DFT results

Cl6 Cs2 Pu1 (P-3m1) | PET-OMat-S (machine-learned potential) (remark: without LO-TO splitting) | highest optical phonon frequency at Γ: 280 cm^-1
SrPbZn2Cl8 (I-4) | PBEsol | median of the optical transition energies: 8.066 eV
Rh1 Te1 V1 (F-43m) | RPA@PBEsol (remark: doubtful: it includes the strain energy of another functional's geometry) | heat of formation: -0.21 eV/atom
Co2PtNi3 (P3m1) | PBEsol | average DOS within approximately ±0.2 eV of the Fermi level: 1.240 states/eV per atom | DOS spin polarization near E_F: -73.05 % | maximum atom-resolved spin moment: 1.773 μB | μ_orb of the most magnetic element: 0.084 μB
Hg1 Ir7 (Fm-3m), on the lattice of Ir7In | SG4 | longitudinal wave speed c_L in a polycrystal: 5.150 km/s | isotropic aggregate V_S: 2.795 km/s | Debye characteristic temperature from elastic data: 380.2 K
Ba2PbMoO6 (I4/m) | HSE06 | heat of formation: -2.25 eV/atom
Ge3 Pt2 Sc2 (Cmcm) | PBEsol | average DOS within approximately ±0.4 eV of the Fermi level: 0.399 states/eV per atom
O8 Si1 Sn3 (C222) | PBEsol | electron band mass: 0.26 mₑ
SrMnNiGa2 (C2) | r2SCAN (remark: doubtful: it includes the strain energy of another functional's geometry) | heat of formation: -0.29 eV/atom
Ba3 O8 V2 (R-3m), -0.5% uniaxial strain along [1-100] | PBEsol | calculated VBM–CBM gap: 3.72 eV; vs observed: unstrained Ba3 O8 V2 (R-3m): optical gap 3.57 eV (powder, diffuse reflectance edge)
Fe4S5 (Cmcm) | PBEsol | average DOS within approximately ±0.4 eV of the Fermi level: 0.884 states/eV per atom | DOS spin polarization near E_F: -36.55 % | maximum atom-resolved spin moment: 1.976 μB
Cs3 H3 Mo1 O3 (R3) | PBEsol | electron band mass: 1.08 mₑ